[HSE06 hybrid DFT] hexagonal Ni2La2SiP [P-6m2]: theoretical band gap Eg = 0.00 eV
[DFT (PBEsol)] TiPtPd2 [P4/mmm], on the lattice of HfPtPd2: theoretical band gap Eg = 0.00 eV
[HSE06 hybrid DFT] rhombohedral MoWTi6C4 [R3m]: theoretical band gap Eg = 0.00 eV
[DFT-LDA] CsTlCu2Br3Cl [P1], -1.2% biaxial strain in the (001) plane: theoretical band gap Eg = 2.44 eV
[vdW-DF3-opt1] monoclinic SiSSe [C2/m], -1.5% biaxial strain in the (001) plane (remark: doubtful: it relaxed to a cell whose proportions differ from the given one's by over 8%): theoretical band gap Eg = 1.88 eV
[DFT-LDA] tetragonal AlInTaHf [P4mm]: theoretical band gap Eg = 0.00 eV
[HISS+SOC] trigonal ZnLaAs [P3m1], on the lattice of LaAuAs: theoretical band gap Eg = 0.00 eV
[HSE06 hybrid DFT] trigonal ZnO [P3m1]: theoretical band gap Eg = 2.42 eV; vs measured: ZnO (P63mc): band gap 3.4 eV
[revTPSS] orthorhombic Ta2O5 [Cmmm], started as Cmmm: theoretical band gap Eg = 2.27 eV; vs measured: Ta2O5 (phase not stated): band gap 4.2 eV (300 K)
[HSE06 hybrid DFT] LuSb2O4Cl [P4/mmm]: theoretical band gap Eg = 1.78 eV
[HSE12] rhombohedral Ti3N2 [R-3c]: theoretical band gap Eg = 0.00 eV
[HSE12+SOC] orthorhombic In3Nb2HfTi6 [Cmmm], -1.2% biaxial strain in the (001) plane: theoretical band gap Eg = 0.00 eV
[MS1] cubic InAgZnCa [F-43m]: theoretical band gap Eg = 0.00 eV
[HSE06 hybrid DFT] RbLiMgSe2 [I-4m2]: theoretical band gap Eg = 3.48 eV
[B3PW91] rhombohedral PtMnO3 [R-3]: theoretical band gap Eg = 3.12 eV
[HSE06 hybrid DFT] rhombohedral Ga3In2As4Sb [R3m], +1% biaxial strain in the (0001) plane: theoretical band gap Eg = 0.00 eV